ZrSnO$_4$ (space group Cmmm)
functional: LDA
lowest optical phonon at the zone centre (negative if imaginary): 112.8 cm⁻¹
mean electronic relative permittivity: 4.666
long-wavelength refractive index (mean over directions): 2.160

HfGeSi$_2$O$_8$ (space group R3m)
functional: MACE-MPA-0 (machine-learned potential)
lowest optical phonon at the zone centre (negative if imaginary): -146.3 cm⁻¹

Ba$_2$Ag$_2$PBi (space group P$\bar{6}$m2)
functional: SevenNet-0 (machine-learned potential)
lowest optical phonon at the zone centre (negative if imaginary): 41.56 cm⁻¹

SnSi3 (space group R-3m), on the lattice of GeSi3
functional: PBEsol
lowest optical phonon at the zone centre (negative if imaginary): -93.28 cm⁻¹

In2TeSe (space group R3m), -1.5% biaxial strain in the (0001) plane
functional: PBE+D3(BJ)
lowest optical phonon at the zone centre (negative if imaginary): 35.03 cm⁻¹

ordered In$_{0.5}$Al$_{0.5}$Sb (space group R3m), under +4.5% shear between [1$\bar{1}$00] and [0001]
functional: PBEsol+D3
lowest optical phonon at the zone centre (negative if imaginary): 36.23 cm⁻¹

ordered HfS$_{1.5}$Se$_{0.5}$, 2D slab
functional: PBE
lowest optical phonon at the zone centre (negative if imaginary): 51.94 cm⁻¹

PbZnSe$_2$ (space group P3m1)
functional: rVV10
lowest optical phonon at the zone centre (negative if imaginary): 19.45 cm⁻¹

K$_4$Cd$_2$CS$_2$ (space group P4/mmm)
functional: PET-MAD-S 1.6 (machine-learned potential)
lowest optical phonon at the zone centre (negative if imaginary): 18.23 cm⁻¹

HgPbSTe (space group R3m)
functional: MACE-MPA-0 (machine-learned potential)
remark: doubtful: it relaxed to a cell whose proportions differ from the given one's by over 8%
lowest optical phonon at the zone centre (negative if imaginary): 29.50 cm⁻¹

PbSi$_3$C$_4$ (space group P3m1), +1.5% [11$\bar{2}$0] uniaxial strain, lateral dimensions fixed
functional: PBE
lowest optical phonon at the zone centre (negative if imaginary): 90.84 cm⁻¹

YAlO$_3$ (space group R3m)
functional: PBEsol
lowest optical phonon at the zone centre (negative if imaginary): 195.8 cm⁻¹
mean electronic relative permittivity: 3.856
long-wavelength refractive index (mean over directions): 1.964
birefringence (extraordinary less ordinary index): -0.067
experiment: YAlO3 (Pnma): refractive index = 1.938 (at 589 nm), size of the birefringence = 0.017 (single crystal, at 589 nm); YAlO3 (orthorhombic distorted perovskite (Pbnm), Pnma): electronic permittivity = 3.7 (single crystal, along c, 300 K, spectroscopic ellipsometry)

ordered Sc$_{0.5}$Al$_{0.5}$N (space group P3m1), using the GaAlN$_2$ cell parameters
functional: PBE
lowest optical phonon at the zone centre (negative if imaginary): 178.8 cm⁻¹
mean electronic relative permittivity: 5.844
long-wavelength refractive index (mean over directions): 2.417
birefringence (extraordinary less ordinary index): -0.037

rock-salt LaS (space group Fm$\bar{3}$m), -1% (001) biaxial strain
functional: PET-OMat-S (machine-learned potential)
lowest optical phonon at the zone centre (negative if imaginary): 247.2 cm⁻¹

LaScAl$_2$O$_6$ (space group Imm2)
functional: MACE-MPA-0 (machine-learned potential)
lowest optical phonon at the zone centre (negative if imaginary): -116.9 cm⁻¹

WC-type MoP, -1% uniaxial strain parallel to [11$\bar{2}$0]
functional: MACE-MPA-0 (machine-learned potential)
lowest optical phonon at the zone centre (negative if imaginary): 200.2 cm⁻¹

PdTe$_2$ (space group P$\bar{3}$m1), under an applied pressure of 6 GPa
functional: PBEsol
lowest optical phonon at the zone centre (negative if imaginary): 86.52 cm⁻¹

Hg3Zn5S8 (space group P3m1)
functional: Stillinger-Weber (force field)
lowest optical phonon at the zone centre (negative if imaginary): 23.88 cm⁻¹

gamma-InSe (space group R3m), -1% uniaxial strain parallel to [0001]
functional: PBE+D3(BJ)
lowest optical phonon at the zone centre (negative if imaginary): 39.54 cm⁻¹

tetragonal perovskite BaTiO$_3$, +0.8% (100) biaxial strain
functional: rigid-ion Morse (force field)
remark: doubtful
lowest optical phonon at the zone centre (negative if imaginary): 189.4 cm⁻¹

MoS$_2$, 2D slab
functional: WC
lowest optical phonon at the zone centre (negative if imaginary): 284.1 cm⁻¹

orthorhombic AgAlO$_2$
functional: PBEsol
lowest optical phonon at the zone centre (negative if imaginary): 46.73 cm⁻¹

Sr$_2$NbPbO$_6$ (space group P4/mmm)
functional: MACE-MPA-0 (machine-learned potential)
lowest optical phonon at the zone centre (negative if imaginary): -213.3 cm⁻¹

ScPb$_2$NbO$_6$ (space group P4/mmm)
functional: MACE-MPA-0+D3(BJ) (machine-learned potential)
lowest optical phonon at the zone centre (negative if imaginary): -191.6 cm⁻¹

PbSnO$_2$Se (space group P4/mmm)
functional: PBE
lowest optical phonon at the zone centre (negative if imaginary): -134.8 cm⁻¹

AgPO$_3$ (space group R3m)
functional: PBE
lowest optical phonon at the zone centre (negative if imaginary): -119.2 cm⁻¹
mean electronic relative permittivity: 3.152
long-wavelength refractive index (mean over directions): 1.776

In$_4$N$_3$P (space group P$\bar{4}$3m)
functional: PBEsol
lowest optical phonon at the zone centre (negative if imaginary): 92.70 cm⁻¹

ordered Ga$_{0.5}$Al$_{0.5}$N (space group P3m1), -1% (0001) biaxial strain
functional: PBE
lowest optical phonon at the zone centre (negative if imaginary): 115.0 cm⁻¹
mean electronic relative permittivity: 5.155
long-wavelength refractive index (mean over directions): 2.270
birefringence (extraordinary less ordinary index): 0.051
experiment: Ga0.5Al0.5N (alloy, P63mc): electronic permittivity = 4.4 (film, in the basal plane, infrared ellipsometry)

Ir$_2$Pd (space group I4/mmm)
functional: LDA
lowest optical phonon at the zone centre (negative if imaginary): 134.6 cm⁻¹

PtNi$_3$Pb$_2$Si$_2$ (space group Pm)
functional: SevenNet-l3i5 (machine-learned potential)
lowest optical phonon at the zone centre (negative if imaginary): 51.81 cm⁻¹

CuInTe$_2$ (space group P3m1)
functional: PBE
lowest optical phonon at the zone centre (negative if imaginary): 28.02 cm⁻¹

TiSe$_2$, 2D slab, biaxially strained in plane by +1.5%
functional: GFN1-xTB (tight binding)
lowest optical phonon at the zone centre (negative if imaginary): 141.6 cm⁻¹